DFT results

According to MACE-MPA-0 (machine-learned potential), NiRuCoSi6 in No. 156 has an isotropic shear modulus μ (Hill approximation) of 33.62 GPa, an aggregate Young's modulus Y (VRH) of 94.55 GPa, an elastic stiffness c11 of 210.2 GPa, an elastic stiffness c12 of 138.3 GPa, an elastic stiffness c13 of 142.0 GPa and an elastic stiffness c33 of 251.6 GPa.
At the MACE-MPA-0 (machine-learned potential) level, In4SeS2 in R-3m (remark: doubtful: it includes the strain energy of another functional's geometry) shows a heat of formation of -0.36 eV/atom.
At the r2SCAN meta-GGA level, Cu2ZnPbS4 in Ama2 shows a theoretical density of 5.303 g/cm^3, a mean nearest-neighbour (NN) spacing of 2.327 Å, an a of 7.765 Å, a b-axis lattice constant of 7.763 Å, a c lattice constant of 10.97 Å and an average nearest-neighbor distance at the 4-coordinate Pb site of 2.607 Å.
According to DFT (PBEsol), Fe4CaSb12 skutterudite has a volume of 21.9 Å^3/atom.
At the WC level, CrWN2 in Pmm2 (+1.6% biaxial strain in the (001) plane) shows a D(E) averaged from about 0.2 eV below to about 0.2 eV above E_F of 0.661 states/eV per atom and a mean Fermi velocity ⟨v_F⟩ of 3.252 10⁵ m/s.
At the HSE06 hybrid DFT level, CsRb2RhO4 in I-4m2 (-3% uniaxial strain along [001]) shows a volume of 20.7 Å^3/atom.
According to HSE06 hybrid DFT, Au3YO6 in No. 12 has a theoretical band gap E_g of 2.58 eV.
According to DFT (PBEsol), CrTi3CN in No. 38 (120° spin-spiral state) has a volume of 11.6 Å^3/atom.
According to DFT (PBEsol), Pt9ScMg2 in No. 166 has a theoretical density of 15.01 g/cm^3, a mean nearest-neighbour (NN) spacing of 2.702 Å, an a of 5.208 Å, a c lattice constant of 26.13 Å and an average first-shell bond length around the Pt site of 2.643 Å.
According to MACE-MPA-0 (machine-learned potential), Sn2Tl4FeSc2 in No. 139 (remark: without LO-TO splitting) has a highest Γ-point phonon frequency of 159 cm^-1.
At the PET-MAD-S 1.6 (machine-learned potential) level, ordered Sn0.5Si0.5C7 in No. 160 shows a volume of 7.4 Å^3/atom.
At the PBEsol+DMFT level, CoSc2As in No. 38 (under biaxial strain of +1.2% in the (010) plane) shows a long-time d-shell moment in the paramagnet (maximum over sites) of 0.255 Bohr magnetons, a largest equal-time local magnetic moment of any d shell of 1.449 Bohr magnetons and a mass enhancement factor of 1.386.
According to MACE-MPA-0 (machine-learned potential), Li5PO in No. 123 has a volume of 11.2 Å^3/atom.
At the r2SCAN meta-GGA level, Y4AsN2Se in No. 10 shows an average nearest-neighbor distance at the 6-coordinate N site of 2.521 Å.
According to DFT (PBEsol), ScSeTe in No. 2 has an isotropic shear modulus μ (Hill approximation) of 24.29 GPa, an aggregate Young's modulus Y (VRH) of 62.11 GPa, a Hill-averaged Poisson ratio of 0.279, a polycrystalline longitudinal elastic wave velocity v_l of 3.795 km s⁻¹, a transverse wave speed c_T in a polycrystalline solid of 2.102 km s⁻¹ and an elastic Debye temperature θ_D of 237.4 K.
According to r2SCAN meta-GGA, AlC4O2F2 in No. 2 (remark: doubtful: it includes the strain energy of another functional's geometry) has a heat of formation of -0.98 eV/atom.
At the SCAN0 level, HfSrSe3 in No. 38 shows a strong-absorption onset (α = 10 μm⁻¹) of 2.853 eV, a reflectance R at λ = 589 nm of 24.39 %, a refractive index at a wavelength of 589 nm of 2.952, an optical extinction coefficient at a wavelength of 589 nm of 0.000, a refractive index at a wavelength of 193 nm of 2.146 and an optical extinction coefficient at a wavelength of 193 nm of 1.540.
At the optPBE-vdW level, TiMoN2 in R-3m shows a D(E) averaged from about 0.2 eV below to about 0.2 eV above E_F of 0.580 states/eV per atom and a mean Fermi velocity ⟨v_F⟩ of 4.949 10⁵ m/s.
At the DFT (PBEsol) level, Fe6NbTi5 in No. 71 shows a D(E) averaged from about 0.4 eV below to about 0.4 eV above E_F of 0.781 states/eV per atom, a degree of spin polarisation around E_F of 10.15 % and a largest local magnetic moment (spin contribution) of 0.129 Bohr magnetons.
At the DFT (PBEsol) level, GaMo2C in No. 166 shows a heat of formation of -0.12 eV/atom.
At the HSE06 hybrid DFT level, Ga2Au2Pd3 in No. 12 shows a theoretical band gap E_g of 0.00 eV.
According to HSE06 hybrid DFT, Co4WV3Ge4 in No. 6 has a D(E) averaged from about 0.4 eV below to about 0.4 eV above E_F of 0.341 states/eV per atom.
According to DFT (PBEsol), GaIn2As3 in No. 12 (at p = 2 GPa) has a d_max from In to its first coordination shell of 3.225 Å and a ΔV/V of -3.146 %.
According to vdW-DF, LiCd2InSe4 in I-42m (-1.5% biaxial strain in the (001) plane) has a hole conductivity effective mass (directional harmonic mean) of 0.345 m₀.
According to DFT (PBEsol), CoLiNaS2 in No. 8 has a transverse wave speed c_T in a polycrystalline solid of 3.000 km s⁻¹ and an elastic Debye temperature θ_D of 388.9 K.
At the DFT (PBEsol) level, RhNiPt2Al4 in Imm2 (-2.4% uniaxial strain along [010]) shows a volume of 13.4 Å^3/atom.
According to r2SCAN+rVV10, CO2 in No. 62 has a heat of formation of -1.40 eV/atom.
At the HSE06 hybrid DFT level, BeZn5S4Te2 in R3 shows a heat of formation of -0.75 eV/atom.
At the DFT (PBEsol) level, LaPt2Ge2 in P4/nmm shows a volume of 19.0 Å^3/atom.
According to r2SCAN meta-GGA, MgNa4Si2Se6 in No. 5 (-3% strain along the [100] axis, no transverse cell relaxation) has a conduction-band effective mass of 0.73 m₀.
At the r2SCAN meta-GGA level, Ta2Ca2O7 in No. 227 (under biaxial strain of -1% in the (001) plane) shows a volume of 12.8 Å^3/atom. In experiments on unstrained Ta2Ca2O7 (Fd-3m), the volume is 12.67 Å³/atom (diffraction).
At the DFT (PBEsol) level, Ta2Co2Al in P4/mbm (+1.5% biaxial strain in the (001) plane) shows a volume of 14.2 Å^3/atom.